KBi(SO4)Cl2 (P212121): calculated and measured properties

Volume: calculated: r2SCAN 19.91 Å³/atom | experiment: 19.92 Å³/atom (293 K, diffraction)